First-principles data

- HfNbTi2O8 (space group Pmmm): SevenNet-0 (machine-learned potential) (remark: without LO-TO splitting) highest Γ-point phonon frequency 687 cm^-1
- TiW (space group Pm3̄m, #221), uniaxially strained by +1.2% along [111]: EAM (force field) (remark: without LO-TO splitting) highest Γ-point phonon frequency 254 cm^-1
- ErO₄V (space group I4̄m2, #119): MACE-MPA-0 (machine-learned potential) (remark: without LO-TO splitting) highest Γ-point phonon frequency 647 cm^-1 [observed: ErO4V (I41/amd): highest zone-centre phonon 890 cm⁻¹ (Raman)]
- fluorite CaF₂, +2% biaxial strain parallel to (001), zero out-of-plane strain: WC (remark: without LO-TO splitting) highest Γ-point phonon frequency 329 cm^-1 [observed: unstrained CaF2 (fluorite, Fm-3m): highest zone-centre phonon 320 cm⁻¹ (Raman spectroscopy)]
- PbSe₂Zn, atomically thin sheet, strained +3% along both in-plane axes: PET-OMat-S+D3(BJ) (machine-learned potential) (remark: without LO-TO splitting) highest Γ-point phonon frequency 218 cm^-1
- N₅NbTi₄ (space group R3̄m, #166): PET-MAD-S 1.6 (machine-learned potential) (remark: without LO-TO splitting) highest Γ-point phonon frequency 566 cm^-1
- Al₂CuNi₂Ru (space group P4̄m2, #115): MACE-MPA-0 (machine-learned potential) (remark: without LO-TO splitting) highest Γ-point phonon frequency 367 cm^-1
- Li₂O₆SbTa (space group P4/m, #83): GGA-PBE (remark: without LO-TO splitting) highest Γ-point phonon frequency 838 cm^-1
- AlAs₄Ga₄P (space group Cm, #8): GFN1-xTB (tight binding) (remark: without LO-TO splitting) highest Γ-point phonon frequency 336 cm^-1
- Sb₂Te₃ (space group R3̄m, #166): PBE+D4 (remark: without LO-TO splitting) highest Γ-point phonon frequency 167 cm^-1 [observed: highest zone-centre phonon 165 cm⁻¹ (rhombohedral, Raman spectroscopy)]
- C, atomically thin sheet, uniaxial strain εyy = +1%, y in-plane and ⊥ shortest lattice vector: GGA-PBE (remark: without LO-TO splitting) highest Γ-point phonon frequency 1542 cm^-1
- zinc-blende GaSb (space group F4̄3m, #216): GGA-PBEsol (remark: without LO-TO splitting) highest Γ-point phonon frequency 220 cm^-1 [observed: highest zone-centre phonon 226 cm⁻¹ (by Raman scattering, on a bulk sample)]